Computed values

r2SCAN+D3(BJ) predicts that Cd$_{2}$SiGeP$_{2}$Bi$_{2}$ (C2) has a volume of 26.8 Å³ per atom.

r2SCAN gives CuCs$_{5}$Sb$_{2}$ (R$\bar{3}$m) a hole mass (harmonic mean over directions) of 0.934 m_e.

HSE06 predicts that Zn$_{3}$Li (P6$_{3}$/mmc) has a formation energy of -0.15 eV per atom.

In the lab, In2CuAgSe4 (alloy, I-42d) shows a band gap of 1.14 eV (film, optical absorption). HSE06 gives In$_{2}$CuAgSe$_{4}$ (I$\bar{4}$) (4 GPa) a calculated smallest direct gap of 0.961 eV.

OFR2 predicts that Rh$_{3}$Y$_{2}$Si (R$\bar{3}$m) has a volume of 16.9 Å³ per atom.

HSE06 predicts that Al$_{2}$In$_{3}$SbSe$_{6}$ (C2/m) has a formation energy of -0.53 eV per atom.

LDA gives Mn$_{3}$MgSeTe$_{3}$ (C2) a largest spin moment on one atom of 3.875 μB.

r2SCAN predicts that AlNb$_{2}$C MAX phase (P6$_{3}$/mmc) has a density of states within about 0.2 eV of the Fermi level of 0.377 states/eV per atom.

rev-vdW-DF2 gives ZrTaCGe (P$\bar{6}$m2) (same cell size and shape as HfZrCGe) a density of states within about 0.2 eV of the Fermi level of 0.588 states/eV per atom.

r2SCAN predicts that SrRhGeSi2 (I4mm) has a formation energy of -0.62 eV per atom.

PET-OMat-S (machine-learned potential) predicts that Mo3Cr5 (P4/mmm) has a formation energy of 0.07 eV per atom.

MACE-MPA-0 (machine-learned potential) gives AgLiB$_{2}$Te$_{4}$ (I$\bar{4}$) (remark: doubtful: it relaxed to a cell whose proportions differ from the given one's by over 8%) a bulk modulus of 35 GPa.

HISS predicts that SnCeO$_{4}$ (P4/mmm) (under biaxial strain of -4.5% in the (001) plane) has a calculated band gap of 2.92 eV.

PBEsol predicts that PdPtAgTa (I$\bar{4}$m2) has a bulk modulus of 230 GPa.

HLE16 predicts that ordered ZnS$_{0.75}$Te$_{0.25}$ (P3m1) has a hole mass (harmonic mean over directions) of 0.423 m_e.

HSE06 predicts that Al$_{3}$NiTi$_{2}$ (R$\bar{3}$m) has a bulk modulus of 139 GPa.